First-principles data

Task: estimate the LDA (VWN) result for HgMgSe2 (#59).
Answer: electronic density of states near the Fermi level (within about 0.2 eV) 0.220 states/eV per atom

Task: estimate the DFT (PBEsol) result for PtGe3Ni2Si3 (Amm2) (at 16 GPa) (remark: doubtful).
Answer: electronic density of states near the Fermi level (within about 0.2 eV) 0.361 states/eV per atom

Task: estimate the DFT (r2SCAN) result for Au3Ga (#71).
Answer: electronic density of states near the Fermi level (within about 0.2 eV) 0.223 states/eV per atom and Fermi-surface average of v_F 9.210 10⁵ m/s

Task: estimate the r2SCAN+rVV10 result for hexagonal tantalum diboride.
Answer: electronic density of states near the Fermi level (within about 0.2 eV) 0.319 states/eV per atom, Fermi-surface average of v_F 9.180 10⁵ m/s, Hill shear modulus 209.3 GPa, VRH Young's modulus 515.2 GPa, second-order elastic constant C11 625.4 GPa and second-order elastic constant C12 156.7 GPa
Experimentally, TaB2 (P6/mmm) has a shear modulus of 228 GPa (powder) and a Young's modulus of 551 GPa (powder).

Task: estimate the DFT (PBEsol) result for Ti2Ag (#139).
Answer: electronic density of states near the Fermi level (within about 0.2 eV) 0.734 states/eV per atom and Fermi-surface average of v_F 3.292 10⁵ m/s

Task: estimate the BLYP result for HfAgSi2 (#129) (constrained to the HfCuSi2 lattice).
Answer: electronic density of states near the Fermi level (within about 0.2 eV) 0.392 states/eV per atom

Task: estimate the hybrid DFT (HSE06) result for Ta2Ir (#139).
Answer: electronic density of states near the Fermi level (within about 0.2 eV) 0.762 states/eV per atom and Fermi-surface average of v_F 4.543 10⁵ m/s

Q: What does DFT (PBEsol) give for RuCu5Pd3 (#44)?
A: The electronic density of states near the Fermi level (within about 0.2 eV) is 0.934 states/eV per atom, the spin polarisation in the vicinity of the Fermi level is -23.06 % and the maximum atom-resolved spin moment is 0.828 Bohr magnetons.